Computed values

r2SCAN run on Al8Cr4Dy (I4/mmm) finished: pressure derivative of the highest mode frequency = 5.8 cm-1/GPa, mode gamma of the highest-energy phonon = 1.44, γ_min for phonon modes with ω ≥ 50 cm-1 = 1.13, bulk modulus B = 97 GPa
r2SCAN run on GaFe6Si (P4/mmm) finished: pressure derivative of the highest mode frequency = 3.4 cm-1/GPa, mode gamma of the highest-energy phonon = 1.68, γ_min for phonon modes with ω ≥ 50 cm-1 = 1.39, bulk modulus B = 172 GPa
r2SCAN+U run on NiLa2O4 (P42/ncm) finished: pressure derivative of the highest mode frequency = 8.9 cm-1/GPa, mode gamma of the highest-energy phonon = 1.74, γ_min for phonon modes with ω ≥ 50 cm-1 = -3.2, bulk modulus B = 134 GPa
r2SCAN+rVV10 run on zinc-blende ZnTe finished: pressure derivative of the highest mode frequency = 6.0 cm-1/GPa, mode gamma of the highest-energy phonon = 1.72, γ_min for phonon modes with ω ≥ 50 cm-1 = 1.72, bulk modulus B = 52 GPa [experiment: bulk modulus = 51 GPa]
r2SCAN run on AlFe3C (R-3m) finished: pressure derivative of the highest mode frequency = 4.3 cm-1/GPa, mode gamma of the highest-energy phonon = 0.98, γ_min for phonon modes with ω ≥ 50 cm-1 = 0.63, bulk modulus B = 159 GPa
r2SCAN run on AlTi3C4 (Pm-3m) finished: pressure derivative of the highest mode frequency = 3.3 cm-1/GPa, mode gamma of the highest-energy phonon = 1.33, γ_min for phonon modes with ω ≥ 50 cm-1 = 1.2, bulk modulus B = 245 GPa
r2SCAN+rVV10 run on Cd2SeS (P-4m2) finished: pressure derivative of the highest mode frequency = 6.2 cm-1/GPa, mode gamma of the highest-energy phonon = 1.43, γ_min for phonon modes with ω ≥ 50 cm-1 = 1.1, bulk modulus B = 58 GPa